PbSeO3 [P21/m], sheet, 3 layers; PBE+rVV10L; electron affinity 3.0 eV
zincblende GaAs, (110) face, 18.3 Å thick film; HSE06@PBE; electron affinity 4.0 eV; vs experiment: electron affinity 4.07 eV (single crystal, (110) face, photoelectric threshold minus gap)
trigonal Ga<sub>2</sub>AlN<sub>3</sub> [P3m1, trigonal], (11-20) face, 6.4 Å thick film; HSE06 hybrid DFT; electron affinity 3.6 eV
rhombohedral BiSbTe<sub>3</sub> [R3m, rhombohedral], nanosheet, N = 3 layers; PBE+D3(BJ) (remark: doubtful); electron affinity 4.5 eV
monoclinic In<sub>2</sub>Ga<sub>3</sub>P<sub>5</sub> [Cm, monoclinic], (010) face, 4.0 Å thick film; HSE06@PBE; electron affinity 3.4 eV
WSSe [R3m], sheet, 1 layer; DFT-LDA (remark: doubtful); electron affinity 3.6 eV
monoclinic InGaPAs [Pm, monoclinic], (010) face, 10.2 Å thick film; DFT (PBE); electron affinity 3.9 eV
orthorhombic RbTlTe [Pnma, orthorhombic], (010) face, 7.7 Å thick film; r²SCAN+D3(BJ); electron affinity 2.6 eV
orthorhombic SnSiO<sub>4</sub> [Pmn2<sub>1</sub>, orthorhombic], (100) face, 8.9 Å thick film; HSE06@PBE; electron affinity 5.5 eV
monoclinic In<sub>5</sub>GaSe<sub>5</sub>S [Cm, monoclinic], nanosheet, N = 2 layers; DFT-LDA (remark: doubtful); electron affinity 4.7 eV
hexagonal PtO<sub>2</sub> [P6<sub>3</sub>mc, hexagonal], nanosheet, N = 2 layers; PBE0@PBE; electron affinity 4.8 eV
alpha-GeSe [Pnma], sheet, 3 layers; DFT-LDA; electron affinity 3.9 eV; vs experiment: GeSe (Pnma): electron affinity 4.27 eV (ionisation energy less the band gap)
trigonal Te [P3<sub>1</sub>21, trigonal], (0001) face, 11.9 Å thick film; DFT (PBEsol) (remark: doubtful); electron affinity 5.0 eV; vs experiment: Te (P3121): electron affinity 4.6 eV
As, Te substituting for As in a sheet, 1 in 32; MS2 (remark: doubtful); electron affinity 4.0 eV
chalcopyrite CuInSe<sub>2</sub>, (110) face, 4.2 Å thick film; PBEsol+D3(BJ); electron affinity 4.2 eV; vs experiment: CuInSe2 (I-42d): electron affinity 4.6 eV
monoclinic Bi<sub>3</sub>SbSeTe<sub>5</sub> [Cm, monoclinic], (010) face, 8.6 Å thick film; optB88-vdW; electron affinity 4.3 eV
wurtzite MgSe [P6<sub>3</sub>mc, hexagonal], (10-10) face, 14.6 Å thick film; HSE06@PBE; electron affinity 3.3 eV
BP, (110) film, about 10 Å thick, with N for the outermost P; DFT (PBEsol); electron affinity 4.3 eV
rhombohedral CuInO<sub>2</sub> [R3m, rhombohedral], (11-20) face, 3.4 Å thick film; r2SCAN meta-GGA; electron affinity 4.2 eV
InN [F-43m], (110) surface, 10.6 Å film; revPBE+D3(BJ); electron affinity 4.6 eV; vs experiment: InN (P63mc): electron affinity 5.8 eV (approximate)
trigonal In<sub>2</sub>SeS [P-3m1, trigonal], nanosheet, N = 3 layers; HSE06@PBE (remark: doubtful); electron affinity 4.4 eV
rhombohedral Ga<sub>2</sub>TeSe [R3m, rhombohedral], nanosheet, 1L; PBE+D3(BJ) (remark: doubtful); electron affinity 3.8 eV
α-cristobalite SiO<sub>2</sub> [P4<sub>3</sub>2<sub>1</sub>2, tetragonal], (100) face, 5.0 Å thick film; r²SCAN+D3(BJ); electron affinity 2.4 eV; vs experiment: SiO2 (amorphous): electron affinity 0.9 eV (300 K, approximate)
rhombohedral InGa<sub>2</sub>AlAs<sub>4</sub> [R3m, rhombohedral], (11-20) face, 8.3 Å thick film; AM05; electron affinity 3.7 eV